Calculated properties

Formula  Symmetry  Case  Functional  Remark  Atomic volume [Å³ per atom]  experiment
intermetallic ScAuAg  No. 123  -  r2SCAN meta-GGA  -  18.4  -
intermetallic Ta₃Mo₅  No. 44  -  HSE06 hybrid DFT  -  16.3  -
intermetallic CdHf₂Mo  No. 123  -  vdW-DF-C09  -  19.3  -
MgV₂O₄ (magnesium vanadium oxide)  No. 63  no spin  r2SCAN meta-GGA  -  9.0  MgV2O4 (Fd-3m): volume = 10.66 Å³/atom (diffraction)
intermetallic La₃Cu₂Sn₄  No. 12  -1% biaxial strain in the (100) plane  r2SCAN meta-GGA  -  26.4  -
InGa₆As₆Sb  No. 160  at 8 GPa  DFT (PBEsol)  -  22.0  -
intermetallic MnFeCo₂Ni₄  No. 25  -  MEAM (force field)  -  11.3  -
intermetallic FeMnNi₃  No. 63  -  DFT (PBEsol)  doubtful: the run may have ended in a false, metastable or unconverged electronic or spin state  11.1  -
intermetallic HfIrCuIn  No. 216  -  optPBE-vdW  -  17.2  -
mu-Nb₆Co₇  No. 166  -  PET-OMat-S (machine-learned potential)  -  13.8  -
C22H8NiO6S12  P21/c  at 1.5 GPa  DFT-LDA  doubtful: the cell isn't fully relaxed  12.1  C22H8NiO6S12 (P21/c) at ambient pressure: volume = 14.38 Å³/atom (290 K, diffraction)
NOCl  No. 62  at 3 GPa  HSE06+D3  -  16.0  -
GeSc₂Se₂Te₂  No. 166  -  rSCAN  -  30.1  -
Ti3Fe3CN5  P3m1  -  DFT (PBEsol)  -  8.7  -
In₂Si₅ (indium silicide)  No. 166  -  r2SCAN meta-GGA  -  19.5  -
Ti₂WC₂ (titanium tungsten carbide)  No. 127  -  DFT (PBEsol)  doubtful  10.3  -